First-principles data

Task: estimate the PET-OMat-S (machine-learned potential) result for RbMg₄P₂As (No. 123).
Answer: E_form -0.64 eV atom⁻¹

Q: What does PBEsol give for SrPd₂As₂ (No. 139)?
A: The volume per atom is 19.4 Å³ per atom.

Q: What does r²SCAN give for LiSb3O4I2 (Amm2) (remark: doubtful: two programs disagree under PBEsol)?
A: The directionally averaged hole effective mass (harmonic mean) is 0.667 m₀.

Q: What does PBEsol give for BaSrPdGa (No. 160) (remark: without LO-TO splitting)?
A: The highest phonon wavenumber at q = 0 (without LO–TO splitting) is 180 1/cm.

Q: What does DD-RSH-CAM give for AuBr₃ (No. 2)?
A: The computed bandgap energy is 2.12 eV.

Task: estimate the r²SCAN result for SnSe₂ (No. 60).
Answer: volume per atom 26.5 Å³ per atom
In experiments on SnSe2 (P-3m1), the volume is 25.74 Å³/atom (diffraction).

Q: What does LDA give for SbGaO₂S (No. 99) (remark: without LO-TO splitting)?
A: The highest phonon wavenumber at q = 0 (without LO–TO splitting) is 544 1/cm.

Q: What does PBEsol give for ZnTe (No. 216) (+1.5% [110]/[001] shear strain)?
A: The frequency of the lowest Γ-point optical mode (negative values denote imaginary frequencies) is 180.6 1/cm.